DFT results

According to SevenNet-l3i5 (machine-learned potential), HfZrCa2O6 in P4/mmm, tetragonal has an atomic volume of 14.1 Å^3/atom.
At the LDA level, Ag2Cu3AuSn2 in Pm shows an atomic volume of 15.5 Å^3/atom.
At the rigid-ion Morse (force field) level, Zr2SrBaO6 in Pmm2, orthorhombic (uniaxial strain ε = -0.5% along [010]) (remark: doubtful) shows an atomic volume of 14.5 Å^3/atom.
According to PBE, Al2PSb in R3m, rhombohedral has an atomic volume of 25.2 Å^3/atom.
At the revPBE+U level, SnTiSr2O6 in P4/mmm, tetragonal shows an atomic volume of 13.5 Å^3/atom.
As measured, TiC (Fm-3m) has a volume of 10.13 Å³/atom (diffraction). At the r²SCAN level, rocksalt TiC shows an atomic volume of 10.2 Å^3/atom.
At the GFN1-xTB (tight binding) level, 3R-MoSSe (remark: doubtful: it relaxed to a cell whose proportions differ from the given one's by over 8%) shows an atomic volume of 18.6 Å^3/atom.
Experimentally, unstrained Na2O (Fm-3m) has a volume of 14.25 Å³/atom (diffraction). According to PBE, antifluorite Na2O (+1.6% isotropic strain within the (110) plane) has an atomic volume of 15.1 Å^3/atom.
As measured, LaS (Fm-3m) has a volume of 25.08 Å³/atom (diffraction). At the MACE-MPA-0 (machine-learned potential) level, rocksalt LaS in Fm-3m, cubic shows an atomic volume of 25.4 Å^3/atom.
In experiments on NiO (Fm-3m), the volume is 9.11 Å³/atom (diffraction). According to PBE, rocksalt NiO (remark: not the ground state; doubtful) has an atomic volume of 9.4 Å^3/atom.
In experiments on SnPtMgLi (F-43m), the volume is 16.36 Å³/atom (diffraction). According to r²SCAN, SnPtMgLi in F-43m, cubic has an atomic volume of 16.8 Å^3/atom.
According to PET-OMat-S (machine-learned potential), Ti7HfSi7Ge in Pm, monoclinic (+3% isotropic strain within the (001) plane) has an atomic volume of 16.1 Å^3/atom.